Calculated properties

vdW-DF3-opt2 gives Co2Na7O6 (C2/c, No. 15) (remark: in its own antiferromagnetic order) a net magnetic moment μ of 0.0 μB per atom.
HSE06+D3 predicts that zinc-blende AlP has a Θ_D of 564 K. Experimentally, AlP (F-43m) has a Debye temperature of 687 K (300 K).
BEEF-vdW predicts that rock-salt YbAs has an effective isotropic shear modulus μ of 25.7 GPa, an orientation-averaged Young's modulus of 66.1 GPa, a ν_iso of 0.286, a single-crystal elastic constant C11 of 128 GPa, a single-crystal elastic constant C12 of 13.6 GPa and a single-crystal elastic constant C13 of 13.6 GPa. Measurements on it find a C11 of 250.5 GPa (NaCl structure, single crystal, Brillouin scattering) and a C12 of 147.8 GPa (NaCl structure, single crystal, Brillouin scattering).
rev-vdW-DF2 gives V5Si3 (I4/mcm, No. 140) a ΔE_f of -0.6 eV per atom. In experiments on it, the formation enthalpy is -462.2 kJ/mol (tetragonal).
r²SCAN predicts that β-Ga2Se3 (Cc) has a volume per atom of 25 Å3/atom. Experimentally, Ga2Se3 (Cc) has a volume of 24.56 Å³/atom (diffraction).
RPBE predicts that ceria (CeO2) has a single-crystal elastic constant C33 of 314 GPa, a single-crystal elastic constant C44 of 40.2 GPa and a single-crystal elastic constant C66 of 40.2 GPa. As measured, it has a C44 of 60 GPa (fluorite, single crystal, 298 K).
CAM-B3LYP predicts that ZnErCsSe3 (Cmcm, No. 63) (structure relaxed with r2SCAN+rVV10) (remark: 4f levels left out) has a calculated minimum direct band gap of 5.79 eV. In experiments on it, the optical gap is 2.56 eV (for the face normal to the 10.9 Å axis, at an unstated temperature, by optical absorption, on a single crystal).
optB88-vdW gives Nb3Ir (Pm-3n) a unit-cell parameter a of 5.163 Å. Experiment gives it a = 5.135 Å (experimental value quoted from ICSD 640833).
vdW-DF-cx gives L12 Pt3Co a net magnetic moment μ of 0.7 μB per atom. As measured, it has a saturation moment per atom of 0.61 μB.
r2SCANh predicts that Pd3P2S8 (P-3m1) has a calculated minimum direct band gap of 2.59 eV.
vdW-DF2 gives orthorhombic ZnAs a volume per atom of 24 Å3/atom. Experimentally, it has a volume of 19.49 Å³/atom (300 K, diffraction).
revPBE gives C40 VSi2 a ΔE_f of -0.5 eV per atom. Measurements on it find a formation enthalpy of -125.52 kJ/mol (298 K).
LDA predicts that BiTeI (P3m1, No. 156) has a low-frequency dielectric constant of 29.
r2SCAN+D3 predicts that Al2Ca3Si3O12 garnet has a high-frequency dielectric constant ε_∞ of 3.05.
BEEF-vdW gives M'-YTaO4 (P2/c) a volume per atom of 13 Å3/atom. Experimentally, it has a volume of 12.25 Å³/atom (diffraction).
BEEF-vdW gives Co3Nb (P6_3mc, No. 186) a net magnetic moment μ of 0.8 μB per atom. In the lab, Co3Nb (C15, Fd-3m) shows a saturation moment per atom of 0.128 μB.
r²SCAN gives L12 IrMn3 a unit-cell parameter a of 3.821 Å. In the lab, IrMn3 (Pm-3m) shows a = 3.77 Å.